Ca2AuCu3Ge4 (P-4m2), neutral missing Ca atom, 30 atoms/cell by DFT-PBEsol → mean density of states in a window of roughly ±0.4 eV centred on EF 0.421 states/eV per atom
Ni3Te2Se4 (C2/m), (010) facet, 3.7-Å-thick slab by HSE03 (remark: doubtful: it includes the strain energy of another functional's geometry) → surface energy 0.40 J m⁻²
PuH3 (P63/mmc) by PBEsol+SOC (remark: not the ground state) → mean density of states in a window of roughly ±0.4 eV centred on EF 1.141 states/eV per atom, largest on-site spin moment 4.407 μB, largest single-atom μ_orb (magnitude) 2.725 μB
Li3YAs2 (P-3m1), (11-20) facet, 12.6-Å-thick slab by DFT-r2SCAN → ionization potential (IP) 3.94 eV
Fe3GaAl (R-3m), (10-11) facet, 8.3-Å-thick slab by DFT-r2SCAN → magnetic moment 1.43 μB per atom
MnN2Cl2 (C2/m) by r2SCAN+rVV10 (remark: not the ground state) → a-axis length 6.378 Å, unit-cell parameter b 3.663 Å, c-axis lattice parameter 9.235 Å
CrB2 (R-3m) by MACE-MPA-0 (machine-learned potential) → volume 7.8 Å³ per atom; vs lab value: CrB2 (P6/mmm): volume 7.82 Å³/atom (diffraction)
Ti3Sn (Pm-3m), Mn incorporated on the Ti sublattice, 1 in every 24 substituted by rev-vdW-DF2 → mean density of states in a window of roughly ±0.4 eV centred on EF 1.520 states/eV per atom, spin polarisation near the Fermi level 0.33 %, largest on-site spin moment 3.021 μB
Sc2Te3 (P-1), neutral missing Te atom (site 3 of 6), 40-atom supercell, Sc-rich conditions by DFT (LDA) (remark: doubtful: it includes the strain energy of another functional's geometry) → E_f 0.82 eV
ordered Sc0.5Al0.5N (P3m1), (11-20) facet, 6.6-Å-thick slab by optB88-vdW → theoretical VBM–CBM gap 2.51 eV
ordered Hg0.5Zn0.5S (Pmc21), (010) facet, 13.8-Å-thick slab by SevenNet-l3i5 (machine-learned potential) → surface energy 0.19 J m⁻²
ScMnFe4 (F-43m), Os incorporated on the Fe sublattice, 1 in every 16 substituted by DFT-PBEsol → mean density of states in a window of roughly ±0.4 eV centred on EF 1.002 states/eV per atom, spin polarisation near the Fermi level 25.23 %, net μ_spin per cell 37.42 μB, largest on-site spin moment 3.254 μB
Hf8Si (I4/mmm) by MS0 → theoretical VBM–CBM gap 0.00 eV
Sr2PdAg3Zn4 (P-4m2) by PET-OMAD-S (machine-learned potential) → formation energy per atom -0.27 eV atom⁻¹
PdAl4Si (I41/amd), (110) surface, 4.2 Å film by TM → WF 4.47 eV
Nb3Se2, neutral missing Nb atom (10-fold site) in a sheet, 45 atoms/cell by HSEsol → mean density of states in a window of roughly ±0.4 eV centred on EF 0.319 states/eV per atom
AgAlTe2 (P-4m2) by DFT-HSE06 → a-axis length 4.314 Å, c-axis lattice parameter 6.605 Å, volumetric mass density 5.268 g/cm³, avg. NN distance rNN 2.684 Å, average distance between Te and its 4 nearest neighbours 2.718 Å
PbCdSn2Te4 (C2/m) by DFT-PBEsol (remark: without LO-TO splitting) → highest optical phonon frequency at Γ 116 cm^-1
KNaPb2Br6 (R3) by DFT-r2SCAN → a-axis length 7.790 Å, c-axis lattice parameter 20.60 Å
Zn4RuO6 (R-3c) by optB88-vdW (remark: doubtful) → mean density of states in a window of roughly ±0.4 eV centred on EF 0.310 states/eV per atom
TiAl (Pmma), (010) surface, 9.7 Å film by DFT-r2SCAN → avg. NN distance rNN 2.760 Å, film thickness (nucleus to nucleus) 7.704 Å, closest atom–atom distance 2.739 Å
Ni3Sn (P63/mmc), Be substituting for Sn, 1 in 6 by DFT-PBEsol → ΔE_sub 0.75 eV
Rh2NiAl4 (R-3m) by DFT-r2SCAN → mean density of states in a window of roughly ±0.2 eV centred on EF 0.269 states/eV per atom
Ta2Mo5 (R-3m), (10-11) surface, 11.4 Å film by r2SCAN+SOC → surface energy 3.45 J m⁻²
hexagonal ZrO (P-62m), (10-11) facet, 10.4-Å-thick slab by DFT-r2SCAN → mean density of states in a window of roughly ±0.2 eV centred on EF 0.205 states/eV per atom
Sc4GeO8 (C2/m), (100) facet, 15.1-Å-thick slab by r2SCAN+D3(BJ)-ATM → surface energy 1.45 J m⁻²
ordered Ti5Ge1.5Si1.5 (Amm2), As incorporated on the Si sublattice (site 2 of 2), 1 in every 6 substituted by DFT-r2SCAN → ΔE_sub -0.60 eV
CrTi2MoN4 (P3m1), (11-20) facet, 5.6-Å-thick slab by DFT-PBEsol → spin polarisation near the Fermi level 0.05 %, largest on-site spin moment 0.949 μB
Cs2PtF4Cl2 (I4/mmm), (100) facet, 3.5-Å-thick slab by MGGAC → ionization potential (IP) 7.15 eV
RbKAuSb (Ama2), neutral K-on-Au antisite, 32-atom cell, from the pure elements by DFT-PBEsol → E_f 0.98 eV
Cd2ZnSSe2 (Cmc21), (110) surface, 6.2 Å film by DFT-PBEsol → theoretical Eg (direct) 1.707 eV
C3NH5Br, I incorporated on the Br sublattice in a sheet, I doping level: 25% by PBEsol+D3 (remark: doubtful) → electron affinity χ 3.17 eV